[DFT (PBEsol)] Sr2Ga3Al5 in P2: cell volume per atom = 21.4 Å^3/atom
[MACE-MPA-0 (machine-learned potential)] GaAlP2 in R3m, +4.5% isotropic strain within the (0001) plane: cell volume per atom = 22.2 Å^3/atom
[DFT (PBEsol)] IrAgCuAl9 in P4mm: cell volume per atom = 15.1 Å^3/atom
[DFT (PBEsol)] ZrTa2W2Cr in C2/m: cell volume per atom = 16.9 Å^3/atom
[SevenNet-l3i5 (machine-learned potential)] CdMnSe2 in P-3m1 (remark: not the ground state): cell volume per atom = 22.3 Å^3/atom
[rev-vdW-DF2] FeTe in Cmme, +2.4% biaxial strain in the (001) plane: cell volume per atom = 22.5 Å^3/atom; vs experiment: unstrained FeTe (P63/mmc): volume 17.67 Å³/atom (diffraction)
[DFT (PBE)] Ni2GeSi in Pmm2, +1% [100] uniaxial strain: cell volume per atom = 12.6 Å^3/atom
[DFT-LDA] Mo2TaNbO8 in Cmm2, -3% isotropic strain within the (001) plane: cell volume per atom = 10.9 Å^3/atom
[DFT (PBE)] LuIn3 in Pm-3m: cell volume per atom = 24.5 Å^3/atom; vs experiment: volume 23.59 Å³/atom (diffraction)
[DFT (PBE)] Sc3CoB4 in Immm: cell volume per atom = 13.1 Å^3/atom
[PBE+D3] defect chalcopyrite zinc indium telluride, +0.8% isotropic strain within the (001) plane: cell volume per atom = 34.0 Å^3/atom
[Stillinger-Weber (force field)] Cd7HgSe8 in P3m1: cell volume per atom = 27.7 Å^3/atom
[CHGNet 0.3.0 (machine-learned potential)] NiCu3 in R-3m, -1% biaxial strain in the (0001) plane: cell volume per atom = 11.4 Å^3/atom
[CHGNet 0.3.0+D3(BJ) (machine-learned potential)] GaBNP in P-6m2: cell volume per atom = 14.9 Å^3/atom
[DFT (PBE)] In2GaAlS6 in P-6m2: cell volume per atom = 21.6 Å^3/atom
[DFT (PBE)] BaMgSTe in R3m: cell volume per atom = 29.9 Å^3/atom
[DFT (PBEsol)] Mg2CdZn3O6 in P3m1: cell volume per atom = 12.5 Å^3/atom
[PBEsol+U] CuAlAsCl in R3m, +1.2% biaxial strain in the (0001) plane: cell volume per atom = 21.6 Å^3/atom
[DFT-LDA] Ga4P3 in R-3m: cell volume per atom = 16.7 Å^3/atom
[DFT-LDA] Cd3Sn2ZnO6 in P4mm: cell volume per atom = 15.0 Å^3/atom
[revPBE] MoNiSi in F-43m: cell volume per atom = 14.9 Å^3/atom
[PET-OMat-S (machine-learned potential)] Ba3Pb3V4S16 in C2/m: cell volume per atom = 27.3 Å^3/atom
[r²SCAN+rVV10] PbBr4 in P-43m: cell volume per atom = 35.3 Å^3/atom
[MACE-MPA-0 (machine-learned potential)] Sn2GeSi in Pm: cell volume per atom = 28.2 Å^3/atom